Calculated properties

PBE+D3(BJ) run on ordered SbTe0.5Se0.5 (No. 156), +1% biaxial strain in the (0001) plane finished: lattice constant a = 4.234 Å, lattice constant c = 22.45 Å, density = 6.433 g/cm³, mean distance to the nearest neighbour = 2.945 Å, shortest distance from Sb to its first shell of neighbours = 2.849 Å, longest distance from Sb to its first shell of neighbours = 3.293 Å
PBE+D3(BJ) run on MgP2TiSe6 (No. 5) (remark: not the ground state) finished: lattice constant a = 6.315 Å, lattice constant b = 10.96 Å, lattice constant c = 6.828 Å, density = 4.482 g/cm³, mean distance to the nearest neighbour = 2.329 Å, β of the conventional cell = 107.5 °
PBE+U run on BaV2Nb2O9 (No. 36) finished: lattice constant a = 26.76 Å, lattice constant b = 5.776 Å, lattice constant c = 5.675 Å
PBEsol run on La3Al3N2O6 (No. 8), -3% uniaxial strain along [010] finished: lattice constant a = 12.25 Å, lattice constant b = 5.670 Å, lattice constant c = 7.197 Å, density = 5.015 g/cm³, mean distance to the nearest neighbour = 1.906 Å, shortest distance from La to its first shell of neighbours = 2.299 Å
PBEsol run on KCdSb (No. 129), +2% biaxial strain in the (001) plane finished: lattice constant a = 4.883 Å, lattice constant c = 8.032 Å, density = 4.738 g/cm³, mean distance to the nearest neighbour = 3.177 Å, shortest distance from Sb to its first shell of neighbours = 2.965 Å, longest distance from Sb to its first shell of neighbours = 2.965 Å; vs expt.: unstrained KCdSb (tetragonal, P4/nmm): a = 4.778, c = 8.277 Å (powder XRD)
PBEsol run on NaAg2Br2I (No. 156), +1% biaxial strain in the (11-20) plane finished: lattice constant a = 4.229 Å, lattice constant c = 10.08 Å, density = 5.651 g/cm³, mean distance to the nearest neighbour = 2.884 Å, shortest distance from Na to its first shell of neighbours = 2.934 Å, longest distance from Na to its first shell of neighbours = 3.220 Å
PBE run on Tm2Co15Al2 (No. 166) finished: lattice constant a = 8.288 Å, lattice constant c = 12.19 Å
PBEsol run on Pt3Zn3Sb2 (No. 25) finished: lattice constant a = 4.842 Å, lattice constant b = 6.166 Å, lattice constant c = 4.539 Å, density = 12.56 g/cm³, mean distance to the nearest neighbour = 2.627 Å, shortest distance from Zn to its first shell of neighbours = 2.568 Å
PBE run on PtNiSi2 (No. 26) finished: lattice constant a = 3.472 Å, lattice constant b = 5.862 Å, lattice constant c = 5.410 Å, density = 9.349 g/cm³, mean distance to the nearest neighbour = 2.339 Å, shortest distance from Pt to its first shell of neighbours = 2.398 Å
r2SCAN run on ordered ZnS0.75Se0.25 (No. 6) finished: lattice constant a = 6.325 Å, lattice constant b = 3.851 Å, lattice constant c = 6.674 Å, density = 4.460 g/cm³, mean distance to the nearest neighbour = 2.345 Å, β of the conventional cell = 90.02 °
PBE run on rock-salt HfC finished: lattice constant a = 4.647 Å, density = 12.61 g/cm³, mean distance to the nearest neighbour = 2.324 Å, shortest distance from Hf to its first shell of neighbours = 2.324 Å, longest distance from Hf to its first shell of neighbours = 2.324 Å; vs expt.: a = 4.64 Å, density = 12.6 g/cm³ (NaCl type)
PBEsol run on ZrTaGe2 (No. 25), at 10 GPa finished: lattice constant a = 2.975 Å, lattice constant b = 4.275 Å, lattice constant c = 5.232 Å, density = 10.42 g/cm³, mean distance to the nearest neighbour = 2.733 Å, shortest distance from Zr to its first shell of neighbours = 2.773 Å
PBE run on ordered Hf0.5Zr0.25Ti0.25N (No. 8) finished: lattice constant a = 10.53 Å, lattice constant b = 3.181 Å, lattice constant c = 5.517 Å, density = 10.08 g/cm³, mean distance to the nearest neighbour = 2.223 Å, β of the conventional cell = 99.99 °
PBEsol run on Mn6RuPtN2 (P4/mmm), +1.5% biaxial strain in the (001) plane (remark: doubtful) finished: lattice constant a = 3.839 Å, lattice constant c = 7.599 Å, density = 9.692 g/cm³, mean distance to the nearest neighbour = 2.060 Å, shortest distance from Mn to its first shell of neighbours = 1.892 Å, longest distance from Mn to its first shell of neighbours = 1.925 Å
PBEsol run on Si2CGe (Cm), +1.2% biaxial strain in the (010) plane finished: lattice constant a = 18.76 Å, lattice constant b = 3.335 Å, lattice constant c = 6.067 Å, density = 3.901 g/cm³, mean distance to the nearest neighbour = 2.052 Å, shortest distance from C to its first shell of neighbours = 1.892 Å
PBEsol run on PbAs2O6 (No. 162), at 2.5 GPa finished: lattice constant a = 4.889 Å, lattice constant c = 5.417 Å, density = 6.708 g/cm³, mean distance to the nearest neighbour = 1.918 Å, shortest distance from O to its first shell of neighbours = 1.843 Å, longest distance from O to its first shell of neighbours = 1.843 Å; vs expt.: PbAs2O6 (P-31m) at ambient pressure: density = 6.42 g/cm³ (288 K, specific gravity 15/15 C, crystalline salt); PbAs2O6 (PbSb2O6 type, P-31m) at ambient pressure: a = 4.87, c = 5.49 Å